Computed values

Crystal & Symmetry & System & Method & Remark & Result & experimental value \\
\hline
orthorhombic Rb$_{2}$WClI$_{2}$Br$_{3}$ & Fmm2 & - & r2SCAN & - & unit-cell edge length a 10.97 angstrom; length of lattice vector b 10.99 angstrom; unit-cell parameter c 10.45 angstrom; ρ$_{calc}$ 4.657 g/cm^3; mean nearest-neighbour distance 2.821 angstrom; minimum first-shell coordination distance d$_{min}$ of Rb 3.788 angstrom & - \\
PuGa & I4/mmm & +2.25% uniaxial strain along [110] & PBEsol & - & unit-cell edge length a 6.264 angstrom; unit-cell parameter c 8.342 angstrom; ρ$_{calc}$ 12.74 g/cm^3; mean nearest-neighbour distance 2.842 angstrom; minimum first-shell coordination distance d$_{min}$ of Ga 2.639 angstrom; d$_{max}$ from Ga to its first coordination shell 2.639 angstrom & - \\
C2H8FN4O4P & Cc & -1.5% uniaxial strain along [001] & HSE06+D3 & - & unit-cell edge length a 6.577 angstrom; length of lattice vector b 6.997 angstrom; unit-cell parameter c 16.09 angstrom; ρ$_{calc}$ 1.827 g/cm^3; mean nearest-neighbour distance 1.151 angstrom; minimum first-shell coordination distance d$_{min}$ of F 1.572 angstrom & C2H8FN4O4P (Cc): a = 6.657, b = 6.995, c = 16.288 Å (single crystal, 119.8 K, single-crystal X-ray diffraction, on the paper's own axes) \\
orthorhombic calcium copper oxide Ca$_{3}$Cu$_{2}$O$_{5}$ & Immm & ε$_{biax}$ = +1% in the (010) plane & r2SCAN & - & unit-cell edge length a 3.253 angstrom; length of lattice vector b 3.787 angstrom; unit-cell parameter c 20.05 angstrom; ρ$_{calc}$ 4.400 g/cm^3; mean nearest-neighbour distance 2.063 angstrom; minimum first-shell coordination distance d$_{min}$ of O 1.894 angstrom & - \\
orthorhombic MnFe$_{3}$PtNi$_{3}$ intermetallic & Imm2 & - & r2SCAN & - & unit-cell edge length a 3.709 angstrom; length of lattice vector b 3.726 angstrom; unit-cell parameter c 14.13 angstrom; ρ$_{calc}$ 10.10 g/cm^3; mean nearest-neighbour distance 2.528 angstrom; minimum first-shell coordination distance d$_{min}$ of Fe 2.499 angstrom & - \\
MgCd2Hg2Te5 & Imm2 & +1.5% biaxial strain in the (001) plane & HSE06 & - & unit-cell edge length a 4.703 angstrom; length of lattice vector b 4.703 angstrom; unit-cell parameter c 31.96 angstrom; ρ$_{calc}$ 6.052 g/cm^3; mean nearest-neighbour distance 2.838 angstrom; minimum first-shell coordination distance d$_{min}$ of Mg 2.807 angstrom & - \\
monoclinic BiSbP$_{2}$Te$_{6}$ & Cm & ε$_{biax}$ = -1.5% in the (100) plane & r2SCAN+D3(BJ) & - & unit-cell edge length a 14.71 angstrom; length of lattice vector b 4.043 angstrom; unit-cell parameter c 10.26 angstrom; ρ$_{calc}$ 6.349 g/cm^3; mean nearest-neighbour distance 2.746 angstrom; minimum first-shell coordination distance d$_{min}$ of Te 2.535 angstrom & - \\
cubic MoRu$_{12}$ intermetallic & Im-3 & - & r2SCAN & - & unit-cell edge length a 7.175 angstrom; ρ$_{calc}$ 11.77 g/cm^3; mean nearest-neighbour distance 2.591 angstrom; minimum first-shell coordination distance d$_{min}$ of Mo 2.657 angstrom; d$_{max}$ from Mo to its first coordination shell 2.657 angstrom & - \\
Ba3As2S8 & P-3m1 & - & r2SCAN & - & unit-cell edge length a 6.781 angstrom; unit-cell parameter c 8.829 angstrom; ρ$_{calc}$ 3.865 g/cm^3; mean nearest-neighbour distance 2.380 angstrom; minimum first-shell coordination distance d$_{min}$ of Ba 3.050 angstrom; d$_{max}$ from Ba to its first coordination shell 3.647 angstrom & - \\
monoclinic Co$_{2}$Pt$_{5}$Ni$_{3}$ intermetallic & C2/m & - & PBEsol & - & unit-cell edge length a 8.145 angstrom; length of lattice vector b 3.781 angstrom; unit-cell parameter c 8.371 angstrom; ρ$_{calc}$ 16.36 g/cm^3; mean nearest-neighbour distance 2.604 angstrom; angle between the a and c axes of the conventional cell 92.21 ° & - \\
rhombohedral iron silicide Fe$_{3}$Si$_{2}$ & R-3m & ε$_{biax}$ = -0.75% in the (0001) plane & PBEsol & - & unit-cell edge length a 4.797 angstrom; unit-cell parameter c 18.01 angstrom; ρ$_{calc}$ 6.210 g/cm^3; mean nearest-neighbour distance 2.367 angstrom; minimum first-shell coordination distance d$_{min}$ of Si 2.357 angstrom; d$_{max}$ from Si to its first coordination shell 2.446 angstrom & - \\
CaMg6La & P-6m2 & - & PBEsol & - & unit-cell edge length a 6.834 angstrom; unit-cell parameter c 5.250 angstrom; ρ$_{calc}$ 2.540 g/cm^3; mean nearest-neighbour distance 3.258 angstrom & - \\
HfNi2Si2 & I4/mmm & - & r2SCAN & - & unit-cell edge length a 3.722 angstrom; unit-cell parameter c 9.607 angstrom; ρ$_{calc}$ 8.784 g/cm^3; mean nearest-neighbour distance 2.370 angstrom; minimum first-shell coordination distance d$_{min}$ of Si 2.244 angstrom; d$_{max}$ from Si to its first coordination shell 2.295 angstrom & - \\
PdGe2 & Cmce & +4.5% uniaxial strain along [001] & r2SCAN & - & unit-cell edge length a 11.45 angstrom; length of lattice vector b 5.916 angstrom; unit-cell parameter c 6.251 angstrom; ρ$_{calc}$ 7.894 g/cm^3; mean nearest-neighbour distance 2.598 angstrom; minimum first-shell coordination distance d$_{min}$ of Ge 2.585 angstrom & - \\
HfZrIr2Co2In2 & P-4m2 & -2.4% biaxial strain in the (001) plane & PBEsol & - & unit-cell edge length a 4.375 angstrom; unit-cell parameter c 6.597 angstrom; ρ$_{calc}$ 13.18 g/cm^3; mean nearest-neighbour distance 2.734 angstrom; minimum first-shell coordination distance d$_{min}$ of In 2.728 angstrom; d$_{max}$ from In to its first coordination shell 2.751 angstrom & - \\
cubic yttrium vanadium copper oxide YV$_{4}$Cu$_{3}$O$_{12}$ & Im-3 & - & r2SCAN & - & unit-cell edge length a 7.289 angstrom; ρ$_{calc}$ 5.790 g/cm^3; mean nearest-neighbour distance 1.962 angstrom & a = 7.288 Å (polycrystal) \\
trigonal hafnium zirconium vanadium sulfide HfZrVS$_{6}$ & P312 & - & r2SCAN+D3(BJ) & - & unit-cell edge length a 6.116 angstrom; unit-cell parameter c 5.755 angstrom; ρ$_{calc}$ 4.569 g/cm^3; mean nearest-neighbour distance 2.436 angstrom & - \\
tetragonal LaPt$_{2}$Zn$_{2}$ intermetallic & I4/mmm & - & r2SCAN & - & unit-cell edge length a 4.048 angstrom; unit-cell parameter c 11.85 angstrom; ρ$_{calc}$ 11.28 g/cm^3; mean nearest-neighbour distance 2.699 angstrom & - \\
tetragonal silver selenide AgSe & I4/m & -2.4% uniaxial strain parallel to [001] & r2SCAN & - & unit-cell edge length a 8.800 angstrom; unit-cell parameter c 5.104 angstrom; ρ$_{calc}$ 6.279 g/cm^3; mean nearest-neighbour distance 2.552 angstrom; minimum first-shell coordination distance d$_{min}$ of Ag 2.552 angstrom; d$_{max}$ from Ag to its first coordination shell 2.616 angstrom & - \\
monoclinic TiSn$_{3}$S$_{6}$Se$_{2}$ & C2 & - & PBEsol & - & unit-cell edge length a 12.46 angstrom; length of lattice vector b 7.330 angstrom; unit-cell parameter c 7.312 angstrom; ρ$_{calc}$ 4.517 g/cm^3; mean nearest-neighbour distance 2.502 angstrom; angle between the a and c axes of the conventional cell 123.9 ° & - \\
orthorhombic BaIr$_{2}$In$_{5}$ intermetallic & Immm & - & r2SCAN & - & unit-cell edge length a 4.423 angstrom; length of lattice vector b 7.848 angstrom; unit-cell parameter c 11.25 angstrom; ρ$_{calc}$ 9.317 g/cm^3; mean nearest-neighbour distance 2.773 angstrom & - \\
tetragonal TiMnCo$_{6}$ intermetallic & P4/mmm & ε$_{biax}$ = +1.5% in the (001) plane & PBEsol & doubtful & unit-cell edge length a 3.518 angstrom; unit-cell parameter c 6.942 angstrom; ρ$_{calc}$ 8.819 g/cm^3; mean nearest-neighbour distance 2.432 angstrom; minimum first-shell coordination distance d$_{min}$ of Co 2.413 angstrom; d$_{max}$ from Co to its first coordination shell 2.531 angstrom & - \\
trigonal lead cadmium zinc selenide PbCdZnSe$_{3}$ & P3m1 & - & HSE06 & - & unit-cell edge length a 4.243 angstrom; unit-cell parameter c 11.54 angstrom; ρ$_{calc}$ 5.740 g/cm^3; mean nearest-neighbour distance 2.629 angstrom & - \\
trigonal TiPt$_{2}$Se$_{3}$Te$_{3}$ & P31m & ε$_{biax}$ = +2.4% in the (0001) plane & r2SCAN+D3(BJ) & - & unit-cell edge length a 6.701 angstrom; unit-cell parameter c 5.682 angstrom; ρ$_{calc}$ 7.948 g/cm^3; mean nearest-neighbour distance 2.580 angstrom; minimum first-shell coordination distance d$_{min}$ of Te 2.664 angstrom; d$_{max}$ from Te to its first coordination shell 2.838 angstrom & - \\